First-principles data

At the DFT-PBEsol level, Nb₂CN [Pmmn] (-1% axial strain in the [001] direction) shows a computed bandgap energy of 0.00 eV.

According to revPBE, IrCu [R3̄m] (constrained to the CoCu lattice) has a computed bandgap energy of 0.00 eV.

According to DFT (LDA), rhombohedral CrCl₃ has a computed bandgap energy of 1.41 eV. Experiment gives CrCl3 (R-3) an optical gap of 1.76 eV (single crystal, low-temperature absorbance).

According to HSE06@PBE, WSeTe [P3m1] ((0001) in-plane biaxial strain of -3.6%, no out-of-plane cell relaxation) has a computed bandgap energy of 0.73 eV.

According to DFT-PBE, Pb2TiSnO6 [P4/mmm] (remark: doubtful) has a computed bandgap energy of 2.23 eV.

At the DFT-PBEsol level, Hf4Ta2CN5 [P-3m1] shows a computed bandgap energy of 0.00 eV.

At the DFT-PBEsol level, HfZrN₂ [Pmma] shows a computed bandgap energy of 0.00 eV.

At the DFT-PBEsol level, CdMnO2 [Pmmm] shows a computed bandgap energy of 0.00 eV.

At the DFT (LDA) level, BN [P6̄m2] (under biaxial strain of -2.4% in the (0001) plane) shows a computed bandgap energy of 4.32 eV. As measured, unstrained BN (P-6m2) has an optical gap of 6.04 eV (deep-UV cryogenic micro-photoluminescence of the exciton).

At the DFT-PBEsol level, TiCoGa5 [P4/mmm] (+2% uniaxial strain along [001]) shows a computed bandgap energy of 0.00 eV.

According to DFT-PBEsol, stannite-type Ag₂ZnSnS₄ ((110) in-plane biaxial strain of +1.5%, no out-of-plane cell relaxation) (remark: doubtful: the gap is so narrow that the bands may be crossed or inverted) has a computed bandgap energy of 0.10 eV.

At the DFT-PBE level, ZnCdSn2O6 [Cm] shows a computed bandgap energy of 1.05 eV.